DFT results

formula & space group & system & observed & theory & remark & highest phonon wavenumber at q = 0 (without LO–TO splitting) [1/cm] \\
\hline
Mg-Y-Sc compound Mg$_{3}$Y$_{2}$Sc & P4/mmm & - & - & PBEsol & without LO-TO splitting & 244 \\
Hg$_{3}$SbS$_{4}$ & P-43m & - & - & optB88-vdW & without LO-TO splitting & 208 \\
Sn$_{2}$GeSTe$_{2}$ & P3m1 & at 2 gigapascals & - & PBEsol & without LO-TO splitting & 200 \\
BaGaAlSe$_{4}$ (barium gallium aluminum selenide) & P4/nbm & -0.75% (001) biaxial strain & - & r2SCAN & without LO-TO splitting & 397 \\
sodium indate (NaInO$_{2}$) & I-42d & - & - & r2SCAN+D3(BJ) & doubtful: it relaxed to a cell whose proportions differ from the given one's by over 8%; without LO-TO splitting & 614 \\
HZO (HfZrO$_{4}$) & P-4m2 & at 5 gigapascals & - & r2SCAN & without LO-TO splitting & 683 \\
Ca-Zr-Co compound CaZr$_{2}$Co$_{2}$ & I4/mmm & - & - & PBEsol & without LO-TO splitting & 259 \\
AgSb$_{3}$S$_{6}$ & P-1 & constrained to the AgBi$_{3}$S$_{6}$ lattice & - & PBEsol & doubtful: differences from other cells or methods may come from unequal k-meshes, smearings or other settings; without LO-TO splitting & 309 \\
Ag$_{2}$KPS$_{4}$ & I-42m & - & - & r2SCAN & without LO-TO splitting & 522 \\
TiNi$_{2}$Si$_{2}$ (titanium nickel silicide) & I4/mmm & at 10 gigapascals & - & HSE06 & without LO-TO splitting & 605 \\
Ti3Mo3SnGe & R3 & - & - & PBEsol & without LO-TO splitting & 273 \\
Y-Hf-Zn compound YHfZn$_{2}$ & P4/mmm & - & - & SevenNet-0 (machine-learned potential) & without LO-TO splitting & 127 \\
zinc-blende BP & F-43m & - & highest zone-centre phonon 794 cm⁻¹ (zinc blende, 300 K, Raman scattering) & PET-MAD-S 1.6 (machine-learned potential) & without LO-TO splitting & 804 \\
Ni-Au-Cu-Sn compound NiAu$_{2}$CuSn$_{2}$ & Immm & ε_[001] = +0.75%, uniaxial & - & HSE06 & without LO-TO splitting & 186 \\
Cr-Pb compound Cr$_{5}$Pb & Cmmm & - & - & MACE-MPA-0 (machine-learned potential) & without LO-TO splitting & 266 \\
infinite-layer SrCuO2 & P4/mmm & -1.6% biaxial strain in the (001) plane & unstrained SrCuO2 (Cmcm): highest zone-centre phonon 580 cm⁻¹ (single crystal, polarized far-infrared reflectivity fit) & optPBE-vdW & without LO-TO splitting & 539 \\
kesterite-type ZnCu$_{2}$GeTe$_{4}$ & - & -0.5% (110) biaxial strain & - & PBEsol & without LO-TO splitting & 214 \\
Y-Rh-Sn compound YRh$_{2}$Sn & I4/mmm & sheared by +3% between the [110] and [001] axes & - & r2SCAN & without LO-TO splitting & 211 \\
CaLaPd$_{2}$Sb$_{2}$ (calcium lanthanum palladium antimonide) & P-3m1 & constrained to the BaLaPd$_{2}$Sb$_{2}$ lattice & - & r2SCAN & without LO-TO splitting & 178 \\
RbTaO3 & R-3 & on the lattice of KTaO3 & - & MACE-MPA-0 (machine-learned potential) & without LO-TO splitting & 778 \\
V-Mo-Mn compound VMo$_{2}$Mn & F-43m & - & - & r2SCAN & without LO-TO splitting & 262 \\
In4AlPSb4 & R3m & - & - & PET-MAD-S 1.6 (machine-learned potential) & without LO-TO splitting & 348 \\
1T-ZrTe2 & P-3m1 & - & - & rVV10 & without LO-TO splitting & 204 \\
ZrTi2Pt3Si3 & P3m1 & -1% biaxial strain in the (0001) plane & - & PBEsol & without LO-TO splitting & 331 \\